First-principles data

1. PtTl4 in Im-3m, at 1 GPa: r2SCAN meta-GGA lattice constant a 6.583 Å, density 11.79 g/cm³, mean distance to the nearest neighbour 2.850 Å, shortest distance from Tl to its first shell of neighbours 2.850 Å, longest distance from Tl to its first shell of neighbours 2.850 Å, change in volume -2.385 %
2. zinc blende GaP in F4̄3m: GW (G₀W₀@PBE) calculated band gap 2.20 eV [expt.: band gap 2.34 eV (zinc blende, 10 K)]
3. CdHg6Se3Te4 in R3m: PET-OMat-S (machine-learned potential) lowest optical phonon at the zone centre (negative if imaginary) 13.90 cm⁻¹
4. rock salt TiC in Fm3̄m: DFT-LDA density of states within about 0.2 eV of the Fermi level 0.146 states/eV per atom
5. NiFeB₂ in Imma, +1.5% biaxial strain parallel to (001): DFT (PBEsol) longest distance from B to its first shell of neighbours 2.153 Å, strain normal to the (001) plane -1.067 %
6. AlInCdO₄ in R3m: PBEsol+U calculated smallest direct gap 1.115 eV
7. ReWO₆, isolated sheet: DFT (PBE) (remark: without LO-TO splitting) highest zone-center phonon 1036 cm-1
8. Ruddlesden-Popper PbBa₂O₄ in I4/mmm: GW (G₀W₀@PBE) calculated band gap 1.89 eV [expt.: band gap 1.7 eV (tetragonal, powder)]
9. SrCaZr2O6 in P4/mmm: rigid-ion Morse (force field) (remark: without LO-TO splitting) highest zone-center phonon 920 cm-1
10. HfTiN2 in C2/m, +0.8% biaxial strain in the (001) plane: r2SCAN meta-GGA lattice constant a 10.37 Å, lattice constant b 3.131 Å, lattice constant c 5.385 Å, density 9.814 g/cm³, mean distance to the nearest neighbour 2.152 Å, shortest distance from Ti to its first shell of neighbours 2.133 Å
11. 1T-SnSSe, ordering with P3m1 symmetry, 50% of pairs unlike: HSEsol calculated band gap 1.59 eV [expt.: SnSSe (alloy, P-3m1): band gap 1.59 eV (nanostructure, diffuse reflectance)]
12. TiSi₂O₆ in C222, ordering with C222 symmetry, 33% of pairs unlike: DFT (PBE) calculated band gap 3.84 eV